NiAs-type BaO [P6$_{3}$/mmc], -0.8% equibiaxial strain in (11-20); GW (G0W0@PBEsol); theoretical band-gap energy: 3.71 eV [measured: unstrained BaO (Fm-3m): band gap 4.2 eV (single crystal)]
Si4Ge3Sn [Amm2]; DFT-r2SCAN; average volume per atom: 22.7 A^3/atom
NaSnF$_{2}$I [P2$_{1}$/m]; DFT-HSE06; average volume per atom: 23.7 A^3/atom
La$_{6}$CoSn$_{2}$ [P-62m], -1.5% equibiaxial strain in (0001); AM05; electronic density of states near the Fermi level (within about 0.2 eV): 1.359 states/eV per atom
Tl$_{3}$ClBr$_{2}$ [P-3m1]; HSEsol+SOC (remark: without LO-TO splitting); highest optical phonon frequency at Γ: 136 cm^-1
CrIr$_{3}$Rh$_{2}$ [Amm2]; vdW-DF2; electronic density of states near the Fermi level (within about 0.2 eV): 1.055 states/eV per atom
ordered In$_{0.25}$Al$_{0.75}$Sb$_{0.625}$As$_{0.375}$ [P3m1], -1.5% equibiaxial strain in (0001); M06-SX; theoretical min. direct gap: 0.474 eV; 50th-percentile optical transition energy: 4.475 eV
BiTeF [P6$_{3}$mc]; optB88-vdW (remark: without LO-TO splitting); highest optical phonon frequency at Γ: 210 cm^-1
GaAl$_{2}$Sb$_{3}$ [P3m1], ordered, space group P3m1, 17% unlike pairs; r2SCAN+D4; energy difference ΔE with respect to the P63mc ordered configuration: -1.009 meV per atom
Zn$_{3}$STe$_{2}$ [P3m1], ε_[1-100] = +1%, uniaxial; DFT-HSE06; a: 4.204 Å; c lattice constant: 20.51 Å; ρ$_{calc}$: 5.148 g cm⁻³; average distance from each atom to its closest neighbor: 2.503 Å; shortest S nearest-neighbour distance: 2.347 Å; distance from sulfur to the furthest atom in its first coordination sphere: 2.516 Å
ordered MoS$_{0.5}$Se$_{1.5}$ [P3m1]; r2SCAN+D3(BJ); a: 3.268 Å; c lattice constant: 12.83 Å; ρ$_{calc}$: 6.453 g cm⁻³; average distance from each atom to its closest neighbor: 2.486 Å; shortest Mo nearest-neighbour distance: 2.416 Å; distance from molybdenum to the furthest atom in its first coordination sphere: 2.527 Å
BaNbAs$_{2}$ [R-3m]; DFT-r2SCAN; electronic density of states near the Fermi level (within about 0.2 eV): 0.659 states/eV per atom; Fermi velocity averaged over the Fermi surface: 3.410 10⁵ m/s
K5AgO2Se [P4/mmm], -1% uniaxial strain along [001]; r2SCAN+rVV10 (remark: doubtful); m$_{h}$* (harmonic average over directions): 2.130 m₀
Fe$_{9}$CoPt$_{2}$ [C2/m], +3% equibiaxial strain in (001); SevenNet-l3i5 (machine-learned potential); average volume per atom: 13.1 A^3/atom
Cu2ZnGeSe4 [Pmn21], -0.8% biaxial strain in the (100) plane; r2SCANh; theoretical band-gap energy: 0.86 eV [measured: unstrained Cu2ZnGeSe4 (I-4): band gap 1.38 eV (powder, diffuse reflectance)]
HfSn4S8Se2 [C2/m], +3% biaxial strain in the (001) plane; rev-vdW-DF2; theoretical band-gap energy: 0.55 eV
YZn$_{2}$O$_{6}$ [P-31m]; DFT-PBEsol; k at 589 nm: 2.719; k at 193 nm: 0.292
ordered InAs$_{0.875}$Sb$_{0.125}$ [R3]; DFT (LDA); average volume per atom: 25.6 A^3/atom
rock-salt YN; DFT-r2SCAN (remark: without LO-TO splitting); highest optical phonon frequency at Γ: 204 cm^-1
PbHg3STe3 [R3m]; SevenNet-0 (machine-learned potential); ΔH$_{f}$: -0.18 eV/atom
Mo$_{2}$AuSe$_{4}$ [Fd-3m]; DFT (LDA) (remark: not the ground state); magnetic moment per atom: 0.13 μB per atom
Fe4Ga3Ge [R3]; MACE-MPA-0 (machine-learned potential); bulk elastic modulus: 137 GPa
Ca$_{2}$NiN$_{2}$ [C2/m], ε_[010] = +0.5%, uniaxial; DFT-r2SCAN; average volume per atom: 15.1 A^3/atom [measured: unstrained Ca2NiN2 (I4/mmm): volume 15.56 Å³/atom (297 K, diffraction)]
LuFeSi [Cmcm]; DFT-PBEsol; electronic density of states near the Fermi level (within about 0.2 eV): 0.794 states/eV per atom; spin polarisation in the vicinity of the Fermi level: -21.91 %; Voigt–Reuss–Hill shear modulus: 74.34 GPa; VRH-averaged elastic modulus E: 187.8 GPa; largest atomic spin magnetic moment: 0.943 μB; total-energy difference E − E_Pnma: 52.30 meV per atom
BaSb$_{2}$O$_{6}$ [P-31m]; MACE-MPA-0 (machine-learned potential); ΔH$_{f}$: -2.09 eV/atom
ordered ScTe$_{0.75}$Se$_{0.25}$ [Cmmm], ε_[100] = +2.4%, uniaxial; DFT-HSE06; electronic density of states near the Fermi level (within about 0.2 eV): 0.421 states/eV per atom
C$_{7}$H$_{4}$I$_{2}$Se [P2$_{1}$/m]; r2SCAN+D3(BJ); ρ$_{calc}$: 3.169 g cm⁻³; average distance from each atom to its closest neighbor: 1.353 Å; a: 4.239 Å; lattice constant b: 14.86 Å; c lattice constant: 7.058 Å; β (conventional cell): 97.39 deg
WCr$_{2}$PtC [P4/mmm]; DFT-PBEsol; bulk elastic modulus: 276 GPa
V$_{4}$Mo$_{3}$Ru [P4/mmm]; PET-OMat-S (machine-learned potential); ΔH$_{f}$: -0.18 eV/atom
Hf12Te3S [P1], +3.6% biaxial strain in the (001) plane; DFT-r2SCAN; distance from hafnium to the furthest atom in its first coordination sphere: 3.711 Å; relative change in the (001) interplanar spacing: -2.456 %
LaNiGa$_{3}$ [I4mm], ε_[001] = +0.75%, uniaxial; PBEsol+DMFT; largest persistent d-electron local moment in the paramagnet: 0.055 μB; largest instantaneous d-shell magnetic moment: 0.984 μB; quasiparticle mass enhancement: 1.093
BaRu$_{2}$Ge$_{2}$ [Fddd], at 4.5 GPa; DFT-r2SCAN; electronic density of states near the Fermi level (within about 0.2 eV): 0.261 states/eV per atom